Calculated properties

compound	symmetry	case	functional	remark	calculated smallest direct gap [eV]	expt.
ZrTiS4	P21	-	PBE	-	0.666	-
InAl3P4	Amm2	-	PBE	-	1.520	-
ordered W<sub>0.5</sub>Mo<sub>0.5</sub>Se<sub>2</sub>	-	free-standing 2D crystal, uniaxial strain of +2.4% parallel to the shortest primitive vector, no Poisson relaxation	GLLB-SC	-	1.996	-
rhombohedral ordered Mg<sub>0.2</sub>Zn<sub>0.8</sub>S	R3m	-1.5% isotropic strain within the (0001) plane	PBE0	-	4.071	-
hexagonal Hf<sub>3</sub>Si<sub>3</sub>N<sub>8</sub>	P-6	-	HSE03	-	3.164	-
monoclinic InGa<sub>5</sub>P<sub>6</sub>	Cm	-	HSE06@PBE	-	1.976	-
monoclinic YAlSi<sub>2</sub>O<sub>7</sub>	C2	-	PBE	-	4.834	-
MgZn3S4	P3m1	-	B3LYP	-	3.889	Zn0.75Mg0.25S (alloy, P63mc): band gap = 3.95 eV (film, 300 K, optical transmission)
monoclinic GeSi<sub>2</sub>O<sub>6</sub>	C2	+1% biaxial strain parallel to (001), zero out-of-plane strain	r²SCAN	-	5.641	-
tetragonal NaLaZr<sub>2</sub>O<sub>6</sub>	I-42m	+3% isotropic strain within the (001) plane	HSE06@PBE	-	5.424	-
HfZrGe2O8	P422	-	HSE06@PBE	-	5.821	-
stannite-type Cu<sub>2</sub>ZnSnS<sub>4</sub>	-	-	r²SCAN	-	0.366	-
trigonal Ga<sub>3</sub>PAs<sub>2</sub>	P3m1	-	HSEsol	-	1.685	-
orthorhombic Ga<sub>2</sub>AlPAs<sub>2</sub>	Imm2	ε_[001] = -1.2%, uniaxial	r²SCAN	-	1.675	-
Al3P2As	I-4m2	-	HSE06	-	2.641	-
GeSi3	P3m1	-1% biaxial strain in the (10-10) plane	GW (G₀W₀@PBE)	-	1.109	-
Al2TaNbO8	Cm	-	PBE0@PBE	-	6.656	-
GaSe	-	free-standing 2D crystal, biaxial in-plane strain ε = +2%	PBEsol	-	1.760	-
defect chalcopyrite CdGa<sub>2</sub>S<sub>4</sub>	-	-	HSE06@PBE	-	3.269	smallest direct gap = 3.25 eV (thiogallate, 300 K, forbidden transition, optical)
tetragonal BaAl<sub>2</sub>HfO<sub>6</sub>	P4/mmm	-	HSE06@PBE	-	4.351	-
orthorhombic Nb<sub>2</sub>O<sub>5</sub>	Pmm2	+1.6% isotropic strain within the (010) plane	PBEsol	-	2.060	unstrained Nb2O5 (orthorhombic, Pbam): band gap = 3.5 eV
nantokite (CuCl)	-	ε_[110] = +4.5%, uniaxial	GW (G₀W₀@PBE)	-	1.401	unstrained CuCl (F-43m): band gap = 3.4 eV
orthorhombic ScPb<sub>2</sub>NbO<sub>6</sub>	Pmm2	ε_[010] = +0.8%, uniaxial	HSE03	-	3.292	unstrained ScPb2NbO6 (alloy, Pm-3m): band gap = 3.2 eV (optical absorption edge)
hexagonal ordered YIn<sub>0.5</sub>Ga<sub>0.5</sub>O<sub>3</sub>	P-6m2	-	PBEsol	-	2.638	-
cubic ordered Zn<sub>0.25</sub>Cd<sub>0.75</sub>O	P-43m	-	HSE06+D3(BJ)-ATM	-	1.207	Zn0.25Cd0.75O (alloy, Fm-3m): optical gap = 2.8 eV
Ba2AlTaO6	P4/mmm	-	PBE	-	1.379	-
rhombohedral Bi<sub>2</sub>Te<sub>3</sub>	R-3m	-	AM05	-	0.238	smallest direct gap = 0.18 eV
tetragonal NaKHgTe<sub>2</sub>	P-4m2	in the NaAgHgTe<sub>2</sub> lattice	PBE0	-	1.873	-
wolframite-type MgWO<sub>4</sub>	P2/c	-3% isotropic strain within the (010) plane	HSE06@PBE	-	5.076	unstrained MgWO4 (wolframite, P2/c): band gap = 4.06 eV (direct, optical absorption)
CsSnI<sub>2</sub>Br perovskite	P4/mmm	ε_[100] = -0.75%, uniaxial	PBE	doubtful: the gap is so narrow that the bands may be crossed or inverted	0.120	CsSnI2Br (alloy, Pm-3m): band gap = 1.41 eV (film, 295 K, diffuse reflectance)
HfSSe	P3m1	-	GW (G₀W₀@PBE)	-	2.473	-
orthorhombic Y<sub>3</sub>BiO<sub>4</sub>Se<sub>2</sub>	Amm2	+0.5% isotropic strain within the (010) plane	PBE0@PBE	-	3.719	-